formula  symmetry  system  functional  remark  result  measured
IrCo<sub>5</sub>  Amm2  biaxial ε<sub>∥</sub> = -2%, (100) plane  DFT-PBE  -  V/N 11 Å^3/atom  -
LaYAl2O6  P-3m1  -  DFT-PBEsol  -  electron band mass 0.39 m0  -
ordered GaP<sub>0.4</sub>As<sub>0.6</sub>  R3m  -  HSEsol  -  calculated E<sub>g</sub> (direct) 1.714 eV  GaP0.4As0.6 (alloy, F-43m): band gap = 1.91 eV (300 K)
GeSi<sub>2</sub>C<sub>3</sub>  Imm2  -  DFT-PBE  -  V/N 11 Å^3/atom  -
iron palladium (FePd)  R-3m  1.5 GPa  DFT-r2SCAN  doubtful: it includes the strain energy of another functional's geometry  ΔH relative to the CsCl structure type -16.65 meV atom⁻¹  -
InB<sub>3</sub>Sb<sub>4</sub>  Pmm2  -  PET-OMAD-S (machine-learned potential)  without LO-TO splitting  highest optical phonon frequency at Γ 603 cm⁻¹  -
iron selenide (FeSe)  -  2D sheet, +2% uniaxial strain along the shortest lattice vector  DFT (LDA)  doubtful; without LO-TO splitting  highest optical phonon frequency at Γ 351 cm⁻¹  -
SnSiSSe<sub>3</sub>  -  2D sheet, in-plane strain: +1.2%, biaxial  DFT-HSE06  doubtful  E<sub>vac</sub> − E<sub>VBM</sub> 6.2 eV  -